Task: estimate the PBEsol+D3 result for α-N4Si3 (remark: doubtful: it includes the strain energy of another functional's geometry).
Answer: energy of formation -1.44 eV per atom
Experimentally, N4Si3 (P31c) has a formation enthalpy of -828.7 kJ/mol (powder, 298.15 K, fluorine combustion calorimetry).

Q: What does SevenNet-0 (machine-learned potential) give for hexagonal ordered Cd0.5Mg0.5Pt2 (P-6, #174)?
A: The energy of formation is -0.41 eV per atom.

Task: estimate the LDA result for monoclinic Nb2S5Se3Sn2 (Cm, #8).
Answer: energy of formation -0.75 eV per atom

Task: estimate the PW91 result for orthorhombic CaCd2O4Zn (Amm2, #38) (remark: doubtful: it includes the strain energy of another functional's geometry).
Answer: energy of formation -1.55 eV per atom

Task: estimate the MACE-MPA-0 (machine-learned potential) result for trigonal As3GaIn2 (P3m1, #156).
Answer: energy of formation -0.26 eV per atom

Q: What does GGA-PBEsol give for a two-dimensional (2D) nanosheet of Ge2N2Te?
A: The energy of formation is 0.27 eV per atom.

Task: estimate the WC result for trigonal HgPbSeTe (P3m1, #156) (remark: doubtful: it includes the strain energy of another functional's geometry).
Answer: energy of formation -0.14 eV per atom

Q: What does LAK give for tetragonal Au2Hf (I4/mmm, #139) (remark: doubtful: it includes the strain energy of another functional's geometry)?
A: The energy of formation is -0.43 eV per atom.

Task: estimate the GGA-PBEsol result for tetragonal Ga2LaLuO6 (I-42m, #121).
Answer: energy of formation -2.69 eV per atom

Task: estimate the GGA-PBE result for trigonal AsGaInP (P3m1, #156).
Answer: energy of formation -0.24 eV per atom

Q: What does rSCAN give for Mn2PtNi5 (P4/mmm) (remark: doubtful: it includes the strain energy of another functional's geometry)?
A: The energy of formation is -0.28 eV per atom.

Q: What does rev-vdW-DF2 give for rhombohedral Ge2S6Sb2Sn (R3m, #160)?
A: The energy of formation is -0.35 eV per atom.

Task: estimate the r²SCAN result for tetragonal Ba2InO6Sb (P4/mmm, #123).
Answer: energy of formation -2.34 eV per atom

Task: estimate the PET-OMat-S+D3(BJ) (machine-learned potential) result for rhombohedral CsPt2Te3 (R-3m, #166).
Answer: energy of formation -0.54 eV per atom

Q: What does WC give for rock-salt LaN (Fm-3m)?
A: The energy of formation is -1.40 eV per atom.
In the lab, LaN (Fm-3m) shows a formation enthalpy of -303 kJ/mol (298 K).

Task: estimate the GGA-PBE result for hexagonal AlC4Hf6Si (P-6m2, #187).
Answer: energy of formation -0.87 eV per atom

Q: What does LDA give for SiGe (Imm2)?
A: The energy of formation is 0.02 eV per atom.

Q: What does SevenNet-0 (machine-learned potential) give for tetragonal ordered Li0.5K0.5F (P4/mmm, #123)?
A: The energy of formation is -2.56 eV per atom.

Q: What does GGA-PBEsol give for monoclinic Si6TaVZr (P2, #3)?
A: The energy of formation is -0.57 eV per atom.

Q: What does r²SCAN+rVV10 give for WTeO6 (Pmma) (remark: doubtful: it includes the strain energy of another functional's geometry)?
A: The energy of formation is -1.46 eV per atom.

Q: What does GGA-PBE give for TiWGa6 (C2/m)?
A: The energy of formation is -0.14 eV per atom.

Q: What does GGA-PBE give for tetragonal ordered Ta0.5Nb0.5Ru (P4/mmm, #123)?
A: The energy of formation is -0.28 eV per atom.

Task: estimate the GGA-PBE result for monoclinic PtS2Se2W (P2/m, #10) (remark: doubtful: it includes the strain energy of another functional's geometry).
Answer: energy of formation -0.24 eV per atom

Task: estimate the MACE-MPA-0 (machine-learned potential) result for trigonal BInN2 (P3m1, #156).
Answer: energy of formation 0.14 eV per atom

Q: What does PET-MAD-S 1.6 (machine-learned potential) give for InGa3Sb4 (P-4m2)?
A: The energy of formation is -0.22 eV per atom.

Task: estimate the GGA-PBEsol result for monoclinic AuCs2CuO2 (C2/m, #12).
Answer: energy of formation -0.91 eV per atom

Q: What does PET-OMat-S (machine-learned potential) give for orthorhombic AgAu2CuSn2 (Cmcm, #63)?
A: The energy of formation is -0.10 eV per atom.

Task: estimate the r²SCAN result for triclinic H3NaOTa (P-1, #2) (remark: doubtful: it includes the strain energy of another functional's geometry).
Answer: energy of formation -0.76 eV per atom

Q: What does r²SCAN give for monoclinic Ba2O9Pb3Sr (Pm, #6) (remark: doubtful)?
A: The energy of formation is -1.87 eV per atom.

Task: estimate the GGA-PBE result for Fe4CoPtNi2 (P4/mmm).
Answer: energy of formation 0.00 eV per atom

Task: estimate the LDA result for Pb2SnTiO6 (I4mm).
Answer: energy of formation -2.22 eV per atom

Q: What does SevenNet-0+D3(BJ) (machine-learned potential) give for monoclinic Cl2HMgNa (P2/m, #10)?
A: The energy of formation is -1.41 eV per atom.